{"compound": "CoF₆Fe", "space_group": "#14", "method": "r2SCAN+U", "average volume per atom [A^3/atom]": 12.4}
{"compound": "CsTe₂Y", "space_group": "#194", "method": "r2SCAN+rVV10", "average volume per atom [A^3/atom]": 38.8}
{"compound": "GaNaO₅Te", "space_group": "#2", "method": "DFT-r2SCAN", "theoretical min. direct gap [eV]": 3.30}
{"compound": "thallium chloride", "space_group": "#63", "method": "DFT-r2SCAN", "average volume per atom [A^3/atom]": 30.7, "expt.": "TlCl (Pm-3m): volume 29.68 Å³/atom (diffraction)"}